How well do first-principles methods describe C4H8MnN2O6 (C2/c)?

Volume: calculated: r²SCAN+U+rVV10 9.72 Å³/atom | lab: 10.30 Å³/atom (110 K, diffraction)